La3In4Ge (I4/mcm): theory against experiment

Lattice constant c. Calculations give 12.17 Å with r2SCAN and 11.99 Å with PBEsol. Measurements give 11.902 Å (single crystal, single-crystal X-ray diffraction).

Lattice constant a. Calculations give 8.54 Å with PBEsol and 8.676 Å with r2SCAN. Experiment gives 8.517 Å (single crystal, single-crystal X-ray diffraction).